DFT results

According to r2SCAN+rVV10, PtMo3Te4Se4 (Pm) has a computed band gap of 0.0 eV.
According to PBE0, Ga2AlN3 (I-4m2) has a computed band gap of 4.5 eV. In experiments on Ga2AlN3 (alloy, P63mc), the band gap is 4.09 eV (film, photoluminescence peak).
At the r2SCAN level, WGeSi (Cm) shows a computed band gap of 0.0 eV.
According to r2SCAN, ThCr2Si2-type Pd2BaAs2(100) (I4/mmm, No. 139) (thickness t = 4.5 Å) has a computed band gap of 0.0 eV. In the lab, bulk Pd2BaAs2 (I4/mmm) shows a band gap of 0 eV (a metal, no gap).
According to PBE, a (010) slab of AlNbO4 (aluminum niobate) (Pnc2, No. 30) (thickness t = 11.5 Å) has a computed band gap of 3.0 eV.
At the HSE06 level, YKS2(11-20) (R-3m, No. 166) (thickness t = 6.1 Å) shows a computed band gap of 2.8 eV. In the lab, YKS2 (R-3m) shows an optical gap of 4.01 eV (at room temperature, from photoluminescence excitation spectra, on an Eu-doped single crystal).
According to LDA, a sheet of Ga2SeS (P63mc) (3 layers) has a computed band gap of 1.3 eV.
At the HSE03 level, chalcopyrite zinc silicon arsenide shows a computed band gap of 1.6 eV. Experimentally, it has a band gap of 1.7 eV.
According to HSEsol, a 2D form of BiSbTe3 (P2_1/m, No. 11) (thickness 1 layer) has a computed band gap of 1.2 eV.
According to LDA, Al2GaIn2N5 (Imm2, No. 44) has a computed band gap of 1.2 eV.
According to PBE0@PBE, a (11-20) slab of LiGaS2 (lithium thiogallate) (P3m1, No. 156) (thickness t = 7.6 Å) has a computed band gap of 3.9 eV. In the lab, bulk LiGaS2 (orthorhombic Pna21) shows a band gap of 4.15 eV (single crystal, optical absorption).
According to SCAN, the (110) surface of rock-salt SnSe (Fm-3m) (8.4 Å film) has a computed band gap of 0.9 eV. Experiment gives bulk SnSe (orthorhombic, Pnma) a band gap of 0.9 eV.
At the r2SCAN level, orthorhombic zinc silicon nitride shows a computed band gap of 3.9 eV.
At the PBEsol level, AlIn2NSb2(11-20) (P3m1, No. 156) (thickness t = 4.1 Å) shows a computed band gap of 1.5 eV.
According to r2SCAN, NaFeAs (P4/nmm) has a computed band gap of 0.0 eV.
At the HSE06@PBE level, α-quartz silica(0001) (P3_221, No. 154) (thickness t = 5.5 Å) shows a computed band gap of 5.3 eV. Measurements on bulk SiO2 (hexagonal, P3121) find a band gap of 8.9 eV (direct).
At the HSE06 level, wurtzite InN (P63mc) shows a computed band gap of 0.6 eV. Experimentally, InN (P63mc) has a band gap of 0.7 eV (approximate).
At the HSE06 level, a sheet of BaSnF4 (P4/nmm) (2 layers) shows a computed band gap of 4.4 eV.
At the GW (G₀W₀@PBE) level, ScNbO4 (Cmmm) shows a computed band gap of 3.5 eV. Experiment gives ScNbO4 (monoclinic wolframite-type, P2/c) a band gap of 4.8 eV (powder, UV-vis diffuse reflectance).
According to PBEsol+SOC, the (0001) surface of trigonal Te (P3121) (13.9 Å film) has a computed band gap of 0.0 eV. In the lab, bulk Te (P3121) shows a band gap of 0.33 eV (0 K).
At the PBE0@PBE level, a 2D form of BiSbSe2Te (R3m, No. 160) (2 monolayers) shows a computed band gap of 1.5 eV. Measurements on bulk BiSbSe2Te (alloy, R-3m) find a band gap of 0.26 eV (5 K, onset of infrared transmittance).
According to PBE0@PBE, ordered In0.5Al0.5N(11-20) (P3m1, No. 156) (thickness t = 6.6 Å) has a computed band gap of 2.9 eV. When In0.5Al0.5N (alloy, wurtzite, P63mc) is measured, the optical gap is 2.56 eV (film, sputtered on sapphire, degenerate n-type 10^20-10^21 cm-3, Burstein-Moss shifted).
At the PBEsol level, CoFeMn2 (Immm, No. 71) shows a computed band gap of 0.0 eV.
According to PBEsol, NiTiSi2(100) (Pmn2_1, No. 31) (thickness t = 5.7 Å) has a computed band gap of 0.0 eV.